Q: What does AM05 give for InPbSe2 in #123?
A: The average DOS within approximately ±0.2 eV of the Fermi level is 0.321 states/eV per atom and the Fermi velocity averaged over the Fermi surface is 5.972 10⁵ m/s.

Q: What does rev-vdW-DF2 give for ReS4W in #187?
A: The average DOS within approximately ±0.2 eV of the Fermi level is 0.543 states/eV per atom, the spin polarization P close to the Fermi level is 14.71 % and the maximum site-projected spin moment is 0.404 μB.

Task: estimate the PBEsol+D3(BJ) result for w-BN (+1.5% uniaxial strain along [0001]).
Answer: minimum optical phonon frequency ω_min at the Γ point (imaginary modes negative) 467.6 cm-1 and average electronic part of the relative permittivity 4.658
In experiments on unstrained BN (F-43m), the electronic permittivity is 4.5.

Q: What does r2SCAN give for Cd2SSe in C2?
A: The volume per atom is 27.1 Å3/atom.